DFT results

formula; symmetry; system; expt.; method; remark; result
Ge3Si3N8; Cc; -; -; r²SCAN; -; electron effective mass m* 0.38 m_e
B1 CdS; -; -; CdS (F-43m): volume 24.81 Å³/atom (diffraction); GGA-PBE; -; average volume per atom 20.8 Å3/atom
InLiS₂; P3m1, #156; -; -; PBEsol+D3(BJ); -; electron effective mass m* 0.17 m_e
L12 Pt₃Ti; -; -; -; EAM (force field); -; bulk modulus 220 GPa
HfN₈Si₅; R3̄m, #166; -; -; r²SCAN; -; electron effective mass m* 0.47 m_e
Cu₂La; P6/mmm, #191; -0.5% biaxial strain in the (11-20) plane; -; GGA-PBEsol; -; "D(E) averaged from about 0.2 eV below to about 0.2 eV above EF 0.608 states/eV per atom; average electron speed at the Fermi level 5.404 10⁵ m/s; E_strain 0.270 meV atom⁻¹; ⟨σ∥⟩ (tension positive) -0.444 GPa"
NbS₂Se₂W; -; sheet, +0.5% uniaxial strain along a shortest lattice vector; -; PET-OMat-S (machine-learned potential); -; "E_strain 0.307 meV atom⁻¹; uniaxial stress (tension positive) 0.516 N/m"
Se₂Ta; -; sheet, +2% biaxial strain in its plane; -; PET-OMat-S (machine-learned potential); -; "E_strain 11.21 meV atom⁻¹; average in-plane stress (tensile positive) 2.376 N/m"
HfO₆Sr₂Ti; Pmm2, #25; +1.2% biaxial strain in the (001) plane; -; GGA-PBEsol; -; average volume per atom 13.1 Å3/atom
CuLi₂Sb; Fm3̄m, #225; -; -; PBE+D4; -; formation energy from the elements -0.26 eV per atom
As₂BIn₂Sb; Imm2, #44; -; -; GGA-PBEsol; -; "a 4.051 Å; b 12.10 Å; c-axis lattice parameter 5.941 Å; density ρ 5.840 g/cm³; mean distance to the closest neighbouring atom 2.306 Å; d_min(B–first shell) 2.076 Å"
LaLuTa2O8; C2; -1% biaxial strain in the (001) plane; -; GGA-PBE; doubtful; orientationally averaged effective hole mass (harmonic average) 2.027 m_e
LiNbO3-type GeO₃Zn; R3c, #161; -2% biaxial strain in the (10-10) plane; -; GGA-PBE; -; electron effective mass m* 0.22 m_e
ScVAlAs; Pm; +2.25% shear strain between [100] and [010]; -; GGA-PBEsol; -; "mean distance to the closest neighbouring atom 2.550 Å; d_min(V–first shell) 2.609 Å; longest V–X distance (X = first-shell neighbor) 2.907 Å"
In2CdS4; Fd-3m; -; electron mass 0.18 m_e; LDA; -; electron effective mass m* 0.11 m_e
SeTe₅Zn₆; P31m, #157; -; -; r²SCAN; -; orientationally averaged effective hole mass (harmonic average) 0.282 m_e
Na2Au; I4/mcm; -; -; GGA-PBE; doubtful: it includes the strain energy of another functional's geometry; formation energy from the elements -0.26 eV per atom
defect chalcopyrite HgAl2Se4; I-4; +1.5% biaxial strain in the (110) plane; -; HSE06@PBE; -; calculated minimum vertical band gap 2.295 eV
B₇N₈Sb; P6̄m2, #187; on the lattice of AlB7N8; -; r2SCAN+rVV10; -; D(E) averaged from about 0.4 eV below to about 0.4 eV above EF 0.055 states/eV per atom
Au₂Se₃Sn; Imm2, #44; -; -; GGA-PBEsol; -; calculated VBM–CBM gap 0.00 eV
NbP; F4̄3m, #216; -; -; r²SCAN; doubtful: it includes the strain energy of another functional's geometry; structural energy difference relative to the I41md form 939.7 meV atom⁻¹
Mg₂P₂Pb; P4̄m2, #115; -; -; GGA-PBE; -; "a 3.773 Å; c-axis lattice parameter 7.836 Å; density ρ 4.729 g/cm³; mean distance to the closest neighbouring atom 2.716 Å"
In₈LaMn₄; I4/mmm, #139; -; -; GGA-PBEsol; -; "density ρ 8.338 g/cm³; mean distance to the closest neighbouring atom 2.840 Å; a 9.584 Å; c-axis lattice parameter 5.538 Å; mean distance between the In site and its first-shell neighbors 3.065 Å"
KLaRu2O6; P4/mmm; -; -; SevenNet-l3i5 (machine-learned potential); without LO-TO splitting; ω_max(Γ) 583 1/cm
Lu2InGaO6; P-3m1; -; -; MACE-MPA-0+D3(BJ) (machine-learned potential); -; formation energy from the elements -2.66 eV per atom
famatinite Cu₃S₄Sb; -; +1% biaxial strain in the (001) plane; "unstrained Cu3S4Sb (I-42m): a = 5.386, c = 10.753 Å (single crystal, four-circle single-crystal X-ray diffraction); unstrained Cu3S4Sb (famatinite, I-42m): density 4.687 g/cm³ (298 K, mineral, pycnometric)"; r²SCAN; -; "a 5.426 Å; c-axis lattice parameter 10.60 Å; density ρ 4.690 g/cm³; mean distance to the closest neighbouring atom 2.313 Å; d_min(S–first shell) 2.292 Å; longest S–X distance (X = first-shell neighbor) 2.444 Å"
As₂HgO₆; P3̄1m, #162; +2.25% biaxial strain in the (0001) plane; unstrained As2HgO6 (P-31m): volume 11.28 Å³/atom (293 K, diffraction); GGA-PBEsol; -; average volume per atom 11.9 Å3/atom
chalcostibite-type CuSbSe₂; -; -2% biaxial strain in the (010) plane; -; PET-OMAD-S (machine-learned potential); -; "E_strain 4.058 meV atom⁻¹; ⟨σ∥⟩ (tension positive) -1.349 GPa"
S₂TeZn₃; P3m1, #156; -; -; Stillinger-Weber (force field); -; bulk modulus 106 GPa
K2IrMoO6; P4/mmm; -; -; HSE; -; highest spin moment of any atom 0.260 μB
CrGe₂MoTe₆; -; sheet, +2% biaxial strain in its plane; -; LDA; -; electron affinity χ 5.11 eV
MgCdZnS3; P3m1; -; -; mBJ; doubtful; orientationally averaged effective hole mass (harmonic average) 0.769 m_e